At the TPSS level, the (001) surface of wolframite-type InTaO4 (film thickness 5.2 Å) shows a CBM depth below vacuum of 3.90 eV. According to SCAN, NiAs-type AlAs [P63/mmc] has an average DOS within approximately ±0.4 eV of the Fermi level of 0.183 states/eV per atom. According to HSE06, the (100) surface of VO2 [Cmcm, #63] (film thickness 8.4 Å) has a total magnetic moment per atom of 0.33 Bohr magnetons per atom. According to PBEsol, the (100) surface of MnNbO4 [I-4m2, #119] (film thickness 7.8 Å) has a mean NN distance of 1.890 angstrom, a separation of the film's two opposite outermost atomic planes of 6.552 angstrom and a minimum distance between any two atoms of 1.798 angstrom. At the LDA level, Pd4NiPt4 [I4/mmm] shows a total magnetic moment per atom of 0.20 Bohr magnetons per atom. At the optB86b-vdW level, Ni9Si2Sb [P4/mmm, #123] (remark: doubtful: the average over energy may be far from the value at the Fermi level itself, and can even change the other way) shows an average DOS within approximately ±0.4 eV of the Fermi level of 0.590 states/eV per atom. At the r²SCAN level, CrMnO2F2 [Cmmm, #65] shows an average DOS within approximately ±0.4 eV of the Fermi level of 0.115 states/eV per atom, a spin polarisation near the Fermi level of 100 % and a max. atomic spin moment ms of 3.482 μ_B. At the MACE-MPA-0 (machine-learned potential) level, AgCu7 [I4/mmm, #139] shows a shear modulus (VRH average) of 43.78 GPa, a Hill-averaged Young's modulus of 117.5 GPa, a stiffness matrix element C11 of 155.5 GPa, a stiffness matrix element C12 of 107.9 GPa, a stiffness matrix element C13 of 110.0 GPa and a stiffness matrix element C33 of 148.1 GPa. At the r²SCAN level, the (101) surface of Ca3Mg4 [I4/mmm] (11.1 Å film) shows an E_vac − EF of 3.27 eV. At the N12-SX level, Zn substituting for Li in LiCl [F-43m] (1 in 27) shows a calculated maximum gap around the Fermi energy of 4.439 eV, a calculated ε(lowest unoccupied) − ε(highest occupied) of 1.145 eV, a cell spin magnetic moment of 1 μ_B and a max. atomic spin moment ms of 0.379 μ_B. Measurements on undoped LiCl (Fm-3m) find a band gap of 9.4 eV. According to HISS+SOC, a sheet of SbP [P-1] (1 layer) (remark: doubtful) has an E_vac − EF of 4.62 eV. At the r²SCAN level, the (100) surface of BaIn2Ga2 [I4/mmm, #139] (film thickness 7.1 Å) shows an average DOS within approximately ±0.2 eV of the Fermi level of 0.626 states/eV per atom. At the LDA level, CaYZn4 [Immm] shows a calculated energy band gap of 0.00 eV. At the vdW-DF-C09 level, cubic spinel Zn2GeO4 [Fd-3m, #227] shows an electron effective mass of 0.22 m_0. At the LDA level, hP12-WB2 [P63/mmc] shows an average DOS within approximately ±0.4 eV of the Fermi level of 0.275 states/eV per atom. At the HSE06 level, Ta5Mo4Ni [P4/mmm] shows an average DOS within approximately ±0.2 eV of the Fermi level of 0.557 states/eV per atom.